{"formula": "Si", "sg": "Cmcm", "xc": "DFT-LDA", "atomic volume [Å³/atom]": 15.4, "measured": "Si (Fd-3m): volume 20.02 Å³/atom (diffraction)"}
{"formula": "Sc5Co4Pb", "sg": "P4/mmm", "xc": "HSE", "remark": "doubtful: it relaxed to a cell whose proportions differ from the given one's by over 8%", "ΔEf [eV/atom]": -0.49}
{"formula": "Mo₄GaPbC₂ (molybdenum gallium lead carbide)", "sg": "P6̄m2", "xc": "GGA-PBEsol", "ΔEf [eV/atom]": -0.02}
{"formula": "PdNi2AsTe", "sg": "P21/m", "xc": "SevenNet-0 (machine-learned potential)", "remark": "without LO-TO splitting", "highest-frequency Γ mode without LO–TO splitting [cm^-1]": 245}
{"formula": "Ti₃SeTe₅", "sg": "P3m1", "case": "+4.5% shear, axes [11̄00] and [112̄0]", "xc": "mBEEF", "DOS within ~0.2 eV of EF [states/eV per atom]": 0.404}
{"formula": "Na2MnF6", "sg": "P-31m", "case": "spins ferromagnetic", "xc": "G0W0+BSE", "exciton binding energy (lowest direct state) [eV]": 5.165, "lowest bright exciton energy [eV]": 5.219}
{"formula": "MnCu₂Ga intermetallic", "sg": "P4/mmm", "xc": "DFT-LDA", "remark": "not the ground state; doubtful: it relaxed to a cell whose proportions differ from the given one's by over 8%", "DOS within ~0.2 eV of EF [states/eV per atom]": 0.579, "⟨vF⟩ [10⁵ m/s]": 3.127, "spin polarization near EF [%]": -53.89, "maximum spin magnetic moment on a single atom [μ_B]": 2.158, "energy relative to the Fm3̄m phase [meV atom⁻¹]": -43.37}
{"formula": "GeTi2C2Sn", "sg": "I-4m2", "xc": "r²SCAN", "atomic volume [Å³/atom]": 17.1}